Computed values

With r²SCAN, we obtain for IrSn (space group #221) a D(E) averaged from about 0.2 eV below to about 0.2 eV above E_F of 1.008 states/eV per atom, an average band velocity magnitude at E_F of 4.164 10⁵ m/s and an energy per atom referenced to the P63/mmc structure of 400.1 meV per atom.
Calculations on Zr4S5Se2Te (space group #156) (at 2 GPa) with r2SCAN+D3(BJ) yield a calculated band gap of 0.00 eV.
Calculations on Bi4SSe3Te2 (space group R3m) with r2SCAN+rVV10 yield an electron effective mass m* of 0.16 mₑ.
With r²SCAN, we obtain for Sr2MnO3 (space group #15) (-1% biaxial strain in the (001) plane) (remark: not the ground state) a highest spin magnetic moment among all atomic sites of 4.266 Bohr magnetons, an E_strain of 1.623 meV per atom and a ⟨σ_∥⟩ (tension positive) of -1.511 GPa.
Calculations on LaPd4Al3 (space group #166) with r²SCAN yield an atomic volume of 17.7 A^3/atom.
With r²SCAN, we obtain for FePt3Ni12 (space group #123) (at 2 GPa) a lattice parameter a of 3.592 Å, a unit cell dimension c of 14.30 Å, a D_calc of 12.11 g/cc, a mean distance to the closest neighbouring atom of 2.510 Å, a d_min(Pt–first shell) of 2.540 Å and a longest Pt–neighbour distance in the first coordination sphere of 2.575 Å.
Calculations on Li2CdSiS2Te2 (space group #5) with WC yield a formation energy from the elements of -0.73 eV per atom.
Calculations on NaYSSe (space group R3m) (+4.5% shear strain between [0001] and [1-100]) with DD-r2SCANH yield a calculated smallest direct gap of 4.332 eV and a median energy of optical transitions of 7.480 eV.
With r²SCAN, we obtain for Re5Ga (space group #65) a formation energy from the elements of 0.16 eV per atom.
Calculations on Mg2Ti2Ir2InAl (space group P-4m2) (-1% biaxial strain in the (001) plane) with r²SCAN yield an energy at which optical absorption first reaches 10 per micrometre of 1.483 eV, a reflectance R at λ = 589 nm of 58.17 %, an index of refraction at 589 nm of 5.544, a k (589 nm) of 3.192, an index of refraction at 193 nm of 1.526 and a k (193 nm) of 2.191.
Calculations on BeCu2PbSe4 (space group #121) with PET-OMAD-S (machine-learned potential) yield an atomic volume of 21.6 A^3/atom.
With r²SCAN, we obtain for MnRh2WO8 (space group #65) (-3.6% biaxial strain in the (100) plane, other dimensions held) a D(E) averaged from about 0.4 eV below to about 0.4 eV above E_F of 0.298 states/eV per atom, a spin polarization P close to the Fermi level of 14.39 %, a highest spin magnetic moment among all atomic sites of 2.813 Bohr magnetons, an E_strain of 59.30 meV per atom and a ⟨σ_∥⟩ (tension positive) of -27.34 GPa.
Calculations on C2H8CdN2O4Te2 (space group #14) (at 8 GPa) with rVV10 yield an electron effective mass m* of 1.05 mₑ.
Calculations on Mg8SeTe7 (space group #42) (+1.5% biaxial strain in the (100) plane, other dimensions held) with HSE yield an electron effective mass m* of 0.19 mₑ.
Calculations on L12 PtNi3 (space group Pm-3m) (+1% biaxial strain in the (111) plane) with DFT-LDA yield a magnetic moment per atom of 0.56 μ_B/atom. Experiment gives unstrained PtNi3 (Cu3Au type, Pm-3m) a saturation moment per atom of 0.415 μB (0 K, ordered state).
With rev-vdW-DF2, we obtain for disilver oxide (Ag2O) (space group #166) an atomic volume of 14.2 A^3/atom. Measurements on Ag2O (Pn-3m) find a volume of 17.98 Å³/atom (diffraction).